DFT results

GGA-PBE run on orthorhombic intermetallic FeCoNi [Imm2, no. 44], (0 1 0)-oriented surface, 7.0 Å thick finished: calculated band gap = 0.0 eV
GGA-PBEsol run on orthorhombic yttrium sulfide [Pbcn, no. 60] finished: Hill shear modulus = 25.28 GPa, Young's modulus (Voigt–Reuss–Hill average) = 68.23 GPa
MACE-MPA-0 (machine-learned potential) run on cubic cesium rubidium palladium chloride (CsRbPdCl6) [F-43m, no. 216] finished: Debye temperature ΘD from the average sound velocity = 137.8 K
GGA-PBE run on rhombohedral intermetallic TaAl [R-3m, no. 166] finished: volume = 17 Å^3/atom
GGA-PBEsol run on NiAs-type CuSn, neutral oxygen interstitial, in the copper-rich limit, using a cell of 32 atoms finished: E_form = -0.4 eV
revPBE run on B2CTe, sheet (remark: doubtful) finished: D(E) averaged from about 0.4 eV below to about 0.4 eV above EF = 0.224 states/eV per atom
MACE-MPA-0 (machine-learned potential) run on tetragonal ordered Al0.5In0.5 [P4/mmm, no. 123] finished: volume = 22 Å^3/atom
GGA-PBEsol run on α-zirconium monosilicide [Pnma, no. 62], (0 1 0)-oriented surface, 9.4 Å thick finished: D(E) averaged from about 0.2 eV below to about 0.2 eV above EF = 0.390 states/eV per atom
GGA-PBE run on B11 AgTi, (1 1 0)-oriented surface, 8.1 Å thick finished: work function φ = 4.0 eV
HSE06 hybrid DFT run on MgAl2SiO6 [P-3m1], neutral Mg-on-Al antisite, 40-atom cell finished: calculated largest gap near EF = 3.490 eV, calculated HOMO-LUMO gap = 0.000 eV
r2SCAN meta-GGA run on tetragonal niobium molybdenum vanadium silicide (NbMoV8Si6) [I-42m, no. 121] finished: E_form = -0.5 eV/atom
LAK run on tetragonal BrCl2CsSr [P4mm, no. 99] (remark: doubtful) finished: orientationally averaged effective hole mass (harmonic average) = 2.210 m_e
r2SCAN+D3(BJ) run on monoclinic ordered Bi2S0.5Se2.5 [Pm, no. 6] (remark: doubtful: it includes the strain energy of another functional's geometry) finished: E_form = -0.4 eV/atom
WC run on trigonal CGeSiSn [P3m1, no. 156], (11-20)-oriented surface, 7.4 Å thick finished: VBM depth below vacuum = 4.6 eV
GGA-PBE run on hexagonal SeTeW [P63mc, no. 186] finished: calculated band gap = 0.7 eV
GGA-PBEsol run on orthorhombic As2Cd5P2Zn [Cmmm, no. 65] finished: volume = 23 Å^3/atom
r2SCAN meta-GGA run on rhombohedral ordered Cd0.5Hg0.5Te [R3m, no. 160], indium substituting for mercury, 1/7 substitution (remark: doubtful: it includes the strain energy of another functional's geometry) finished: substitution energy = -0.1 eV
GGA-PBE run on tetragonal copper rhodium sulfide (CuRh2S4) [I41/amd, no. 141], neutral missing copper atom, cell size N_atoms = 28 finished: average outward displacement of the defect's nearest neighbors = 0.004 Å, greatest distance moved by any host atom = 0.038 Å
r2SCAN meta-GGA run on HfRh3 [Pm-3m], Ti substituting for Hf, 1 in 8 finished: lattice parameter along the a axis = 3.903 Å, ⟨d⟩ from the doped site to its 12 NNs = 2.725 Å, relative change in mean atomic volume = -0.801 %
GGA-PBEsol run on PaC2 [I4/mmm], (001) surface, 6.1 Å film finished: surface formation energy = 1.8 J m⁻²
GGA-PBE run on β-Ga2O3 [C2/m], (100) surface, 6.1 Å film finished: calculated direct band gap = 2.044 eV; vs measured: bulk Ga2O3 (β, C2/m): smallest direct gap = 4.9 eV (ARPES)
rev-vdW-DF2 run on rhombohedral platinum telluride (PtTe) [R-3m, no. 166], two-dimensional (2D) nanosheet, 1-layer slab finished: D(E) averaged from about 0.2 eV below to about 0.2 eV above EF = 0.608 states/eV per atom
GGA-PBE run on NbW2CN2 [P3m1], Ti substituting for Nb, 1 in 4 finished: lattice parameter along the a axis = 2.920 Å, c-axis length = 8.588 Å, ⟨d⟩ from the doped site to its 6 NNs = 2.258 Å, relative change in mean atomic volume = -0.763 %
GGA-PBE run on orthorhombic molybdenum ruthenium iridium oxide (Mo2RuIrO8) [Cmmm, no. 65] (remark: doubtful: the average over energy may be far from the value at the Fermi level itself, and can even change the other way) finished: D(E) averaged from about 0.4 eV below to about 0.4 eV above EF = 0.465 states/eV per atom
r2SCAN meta-GGA run on wurtzite gallium antimonide [P63mc, no. 186], germanium substituting for gallium, with 5.56% germanium finished: lattice parameter along the a axis = 4.350 Å, c-axis length = 7.117 Å, ⟨d⟩ from the doped site to its 4 NNs = 2.705 Å, relative change in mean atomic volume = 1.043 %
DFT-LDA run on BAlAsBi [R3m], (11-20) surface, 7.9 Å film finished: VBM depth below vacuum = 4.9 eV
r2SCAN+rVV10 run on Ga2InSSe2, two-dimensional (2D) nanosheet finished: electron affinity (EA) = 3.9 eV
revPBE run on orthorhombic ordered Si0.75Ge0.25O2 [Cmmm, no. 65], neutral germanium antisite on the silicon site (site 1 of 2), 24-site supercell, all Δμ = 0 relative to the elemental phases (remark: doubtful: it includes the strain energy of another functional's geometry) finished: E_form = 3.4 eV
DFT-LDA run on Sc3AlInN5 [Cm] finished: calculated largest gap near EF = 1.178 eV, calculated HOMO-LUMO gap = 1.178 eV
HSE03 run on tetragonal ordered Mg0.5Zn0.5O [P4/mmm, no. 123], (1 1 0)-oriented surface, 4.2 Å thick finished: calculated band gap = 2.5 eV; vs measured: Mg0.5Zn0.5O (alloy, P63mc): band gap = 4.5 eV (film)
DFT-LDA run on InGa5N6 [Cm], neutral N vacancy (site 2 of 6), 36-atom cell, from the pure elements (remark: doubtful: it includes the strain energy of another functional's geometry) finished: E_form = 4.2 eV
GGA-PBE run on tetragonal intermetallic Mn2ZnAl [P4/mmm, no. 123] finished: D(E) averaged from about 0.2 eV below to about 0.2 eV above EF = 0.673 states/eV per atom, average Fermi velocity = 3.732 10⁵ m/s, spin polarization around the Fermi energy = -49.21 %, maximum local spin moment = 2.575 Bohr magnetons